Within r²SCAN+rVV10, trigonal PdLi2F6 (space group P-31m) is found to have a V/N of 11 Å^3/atom. Experiment gives PdLi2F6 (P21/c) a volume of 10.73 Å³/atom (diffraction).
Within DFT-r2SCAN, monoclinic Pd5FeH (space group Cm) is found to have a maximum local magnetic moment of 3.45 μ_B, a magnetisation μ_0M of 0.59 T, an absolute value of the spin polarization at E_F of 49 % and an energy by which FM order is favored over the best competing order of 51 meV per magnetic atom.